The (11-20) surface of CdZnSSe (R3m, #160) (d_slab = 8.0 Å) was studied in PBE, where its calculated smallest direct gap equals 1.939 eV. Experiment gives Cd0.5Zn0.5S0.5Se0.5 (wurtzite, P63mc) a band gap of 2.45 eV (film, 300 K, optical transmission).
Sc2MgO4 (Fd-3m, #227) was studied in PBEsol, where its E_f equals -3.38 eV per atom.
Within PBE+D3(BJ), a free-standing 2D crystal of Td-WTe2 (N = 2 layers) (remark: doubtful: the result may have an error that comes from the set-up or the analysis) is found to have an E_vac − EF of 4.38 eV. In experiments on WTe2 (Pmn21), the work function is 4.9 eV ((001) face, laser ARPES).
A (100)-oriented film of ordered W0.5Mo0.5Si2 (thickness ≈ 8 Å, indexed as {001} in the underlying tetragonal cell) was studied in PBEsol, where its D(E) averaged from about 0.2 eV below to about 0.2 eV above EF equals 0.566 states/eV per atom.
Cd4ZnSe4S (Cm, #8) was studied in PBEsol, where its effective mass of electrons equals 0.07 m0.
Within PET-OMat-S (machine-learned potential), neutral ruthenium on the iridium site (site 2 of 2) in TiRuIr2O8 (Pmmm, #47) (supercell size: 24 atoms, reference: pure elements) is found to have a ΔEf of -0.82 eV.
Neutral interstitial aluminum in Cu2InAlSe4 (I-4, #82) (simulation box of 32 atoms) was studied in PBEsol, where its largest displacement magnitude among host-lattice atoms equals 1.485 Å.
Fe2O3 (R-3c, #167) was studied in LDA+U, where its D(E) averaged from about 0.4 eV below to about 0.4 eV above EF equals 0.348 states/eV per atom, its spin polarization ratio near the Fermi energy equals 12.43 % and its maximum site-projected spin moment equals 4.105 μB. In experiments on Fe2O3 (hematite, R-3c), the ordered moment is 4.9 μB (for Fe, bulk).